Simulation summary

## Br1 I1 Nb1 O1, two-dimensional crystal, +3% in-plane biaxial strain
rVV10 results
electron affinity: 4.45 eV

## N6 Sc5 Y1 (P2/m)
PET-MAD-S 1.6 (machine-learned potential) results
formation energy: -2.15 eV per atom

## Hf1 S6 Zr2, two-dimensional crystal, uniaxial strain εyy = +1.5%, y in-plane and ⊥ shortest lattice vector
HSE06@PBE results
electron affinity: 4.79 eV

## Mo1 Re1 S8 W2 (P3m1), ε = +2.4% along [11-20], all other strain components zero
GFN1-xTB (tight binding) results
density of states within about 0.4 eV of the Fermi level: 0.242 states/eV per atom

## CdSnS2 (R3m)
AM05 results
remark: doubtful
mean electron effective mass: 0.65 electron masses

## Ca2 F2 O1 (Cmmm), at 1.5 gigapascals
PBE+D3 results
volume: 14.4 Å³ per atom

## ZnTe (zinc telluride) (P6₃mc), at 6 gigapascals
DFT-PBEsol results
calculated band gap: 1.72 eV
experimental value: ZnTe (F-43m) at ambient pressure: band gap = 2.26 eV (bulk)

## Mo2 W5 (Fmmm)
EAM (force field) results
shear modulus (Hill average): 148.1 GPa
Young's modulus (Hill average): 381.5 GPa

## Hg1 Mg7 Se6 Te2 (Amm2)
DFT-PBEsol results
lattice constant a: 4.317 Å
lattice constant b: 17.26 Å
lattice constant c: 12.08 Å
density: 4.058 g/cm³
mean distance to the nearest neighbour: 2.602 Å

## Ge1 Ni3 Pt1 Si3 (Pm), uniaxially strained by -3% along [100]
DFT (LDA) results
remark: doubtful
energy relative to the unstrained cell: 7.520 meV/atom

## Ge1 Si1 (P3m1), at 1 gigapascals
GFN1-xTB (tight binding) results
remark: without LO-TO splitting
highest zone-center phonon frequency: 444 cm⁻¹
experimental value: Si0.5Ge0.5 (diamond-type random alloy, Fd-3m): highest zone-centre phonon = 490 cm⁻¹ (film, 300 K, Raman scattering)

## As3 Ga4 P1 (Amm2), -3% (001) biaxial strain
DFT-PBEsol results
lowest optical phonon at the zone centre (negative if imaginary): 52.67 cm⁻¹

## Al4 As1 P2 Sb1 (Cm), ε = +3% along [010], all other strain components zero
DFT-PBE results
remark: doubtful
mean electron effective mass: 0.36 electron masses

## As3 Ga5 In1 P3 (P3m1), at 4.5 gigapascals
DFT-r2SCAN results
mean electron effective mass: 0.20 electron masses

## Fe1 La1 O4 Zn1 (R3m), using the LuZnFeO₄ cell parameters
DFT-PBEsol results
net magnetic moment: 0.41 μB per atom

## VN (P63/mmc), at 9 GPa
DFT-PBEsol results
volume: 8.2 Å³ per atom
experimental value: VN (Fm-3m) at ambient pressure: volume = 8.82 Å³/atom (293 K, diffraction)